Computed values

Calculations on In2Ga5As7 in Cm, #8 (ordered, space group Cm, 38% unlike pairs) with PET-MAD-S 1.6 (machine-learned potential) yield a formation energy per atom of -0.41 eV/atom.
In experiments on WS2 (P63/mmc), the formation enthalpy is -259.4 kJ/mol, or -0.8962 eV/atom (thermochemical tables). Calculations on 3R-WS2 in R3m with rev-vdW-DF2 yield a formation energy per atom of -0.97 eV/atom.
Calculations on ZnSiN2 in R3m, #160 (+1.5% biaxial strain in (0001), no Poisson relaxation) with MACE-MPA-0 (machine-learned potential) yield a min. optical phonon freq. at Γ (imag. as negative) of 156.0 cm-1.
With GGA-PBE, we obtain for Y2CoO4 in I4/mmm, #139 a DOS within ~0.2 eV of E_F of 0.302 states/eV per atom, a spin polarisation near the Fermi level of -72.76 % and a largest on-site spin moment of 1.361 Bohr magnetons.
With r²SCAN, we obtain for ZrS2 in P-3m1, #164 (biaxial ε_∥ = -2.25%, (0001) plane) (remark: doubtful: it includes the strain energy of another functional's geometry) a total energy per atom referenced to zero strain of 31.74 meV per atom.
With GGA-PBE, we obtain for MgZn5O6 in Cm, #8 an orientationally averaged effective hole mass (harmonic average) of 0.571 m_e.
With GGA-PBEsol, we obtain for AgZn in R-3m a DOS within ~0.2 eV of E_F of 0.281 states/eV per atom and a structural energy difference relative to the P4/mmm form of 17.89 meV per atom.
With r²SCAN, we obtain for YCu2Lu in Fm-3m, #225 a volume of 19.9 Å³/atom.
With r²SCAN, we obtain for Ge2ZrSiO6 in Amm2, #38 a volume of 12.7 Å³/atom.
With GGA-PBEsol, we obtain for Zn5S3SeTe in Imm2, #44 (-1.5% biaxial strain in (001), no Poisson relaxation) (remark: doubtful) an orientationally averaged effective hole mass (harmonic average) of 0.450 m_e.
Calculations on Ti2V2CN in C2/m, #12 with LDA yield a DOS within ~0.4 eV of E_F of 0.646 states/eV per atom.
With HSE06@PBE, we obtain for ordered GaSe0.75S0.25 in P3m1, #156 (uniaxial [1-100] strain of +2%, laterally clamped) a calculated E_g of 1.42 eV.